α-dilithium oxide, at 8 GPa; GW (G0W0@LDA); computed electronic band gap: 8.02 eV; vs measured: Li2O (Fm-3m) at ambient pressure: band gap 8.0 eV
Ag$_5$InAsO$_6$ (space group P312, trigonal); DFT-LDA; DOS within ~0.4 eV of E$_F$: 0.131 states/eV per atom
GeSi$_2$N$_4$ (space group Pm, monoclinic), -1.5% uniaxial strain along [010]; HSE06@PBE; computed electronic band gap: 5.35 eV
BiSbTe$_3$ (space group Cc, monoclinic); HSE06@PBE; computed electronic band gap: 0.51 eV
Ru$_2$PAs (space group Pmc2$_1$, orthorhombic); DFT (PBE); V/N: 14.7 Å³ per atom
KScSTe (space group R3m, rhombohedral), +1.5% uniaxial strain along [11-20]; MACE-MPA-0+D3(BJ) (machine-learned potential); energy relative to the unstrained structure: 1.111 meV atom⁻¹; σ$_{uniaxial}$ (tensile > 0): 0.888 GPa
Pb$_3$SiS$_8$ (space group R$\bar{3}$m, rhombohedral); DFT (PBE) (remark: doubtful: so small a gap may close between the k-points); computed electronic band gap: 0.01 eV
WSe3 (space group P6/mmm); DFT (PBEsol); stiffness matrix element C33: 163.0 GPa; stiffness matrix element C44: 13.44 GPa; Poisson's ratio (Hill): 0.283; polycrystalline longitudinal sound velocity: 4.335 km/s; isotropic aggregate V$_S$: 2.385 km/s; θ$_D$ from elastic constants: 249.8 K
zinc-blende gallium bismide; vdW-DF-C09 (remark: without LO-TO splitting); highest Γ-point phonon frequency: 180 cm⁻¹
CoPd (space group P$\bar{6}$m2, hexagonal), -1.2% uniaxial strain along [11-20]; DFT-LDA; magnetic moment: 1.08 μB per atom; vs measured: unstrained CoPd (Fm-3m): saturation moment per atom 1.16 μB (extrapolated to 0 K and infinite field, magnetic induction)
SiGe (space group R3m, rhombohedral), +2.4% biaxial strain in the (0001) plane, other dimensions held; GFN1-xTB (tight binding); lowest zone-center optical phonon frequency (negative if imaginary): 78.90 cm⁻¹
AlGaMgSe$_4$ (space group R3m, rhombohedral); MACE-MPA-0 (machine-learned potential) (remark: without LO-TO splitting); highest Γ-point phonon frequency: 340 cm⁻¹